DFT-PBEsol gives ordered Ba0.5Ca0.5PdAl2 (Amm2, no. 38) a θD from elastic constants of 308.1 K.
DFT-PBEsol gives Ge3Si2C (I-4m2, no. 119) a θD from elastic constants of 478.0 K.
DFT-PBEsol gives Cu2HgSiSe2Te2 (Fmm2, no. 42) a θD from elastic constants of 216.1 K.
DFT-HSE06 predicts that Sc2TiZn (P4/mmm) has a θD from elastic constants of 438.6 K.
DFT-PBEsol predicts that ordered HgSn0.5Si0.5P2 (I-4, no. 82) has a θD from elastic constants of 282.8 K.
DFT-PBEsol predicts that SrAl2Se4 (P4/nbm, no. 125) has a θD from elastic constants of 250.0 K.
DFT-PBEsol gives HfAuAg2 (I4/mmm, no. 139) a θD from elastic constants of 230.8 K.
DFT-PBEsol predicts that Ca3BBiO3 (P63/mmc, no. 194) has a θD from elastic constants of 384.4 K.
DFT-PBEsol predicts that BaLa2Zn2 (Cmmm, no. 65) has a θD from elastic constants of 163.4 K.
DFT-PBEsol gives Ti2PtRuSi2 (Pmn21, no. 31) a θD from elastic constants of 457.2 K.
BLYP predicts that BaCdCu (P-6m2, no. 187) has a θD from elastic constants of 163.9 K.
DFT-HSE06 gives VRuCo2 (P4/mmm) a θD from elastic constants of 599.9 K.
PET-OMAD-S (machine-learned potential) predicts that K2Pd2PtTe4 (C2/m, no. 12) has a θD from elastic constants of 106.5 K.
DFT-PBEsol gives Ni3As2O8 (P-1, no. 2) a θD from elastic constants of 419.7 K.
DFT-HSE06 predicts that LaAuCdSb2 (P3m1, no. 156) has a θD from elastic constants of 196.7 K.
DFT-PBEsol predicts that ordered InP0.2As0.2Sb0.6 (R3m, no. 160) has a θD from elastic constants of 210.8 K.
DFT-PBEsol predicts that RaAu2Cl6 (Immm, no. 71) has a θD from elastic constants of 128.2 K.
DFT-PBEsol gives TeO2 (P212121) a θD from elastic constants of 289.2 K. Experimentally, TeO2 (P43212) has a Debye temperature of 235 K (single crystal, from elastic constants, resonant ultrasound elastic constants to 10 K).
DFT-PBEsol predicts that IrNiCu (I4mm, no. 107) has a θD from elastic constants of 381.3 K.
DFT-PBEsol gives La2PtAu (R-3m, no. 166) a θD from elastic constants of 160.8 K.
DFT-PBEsol gives CsGaPH (P3m1) a θD from elastic constants of 281.1 K.
DFT-HSE06 predicts that Ti2MoRu (P4/mmm) has a θD from elastic constants of 437.7 K.
SevenNet-l3i5 (machine-learned potential) predicts that MnAs4 (P-1) (remark: doubtful) has a θD from elastic constants of 276.3 K.
DFT-PBEsol gives MoCr2Al (Fm-3m) a θD from elastic constants of 529.1 K.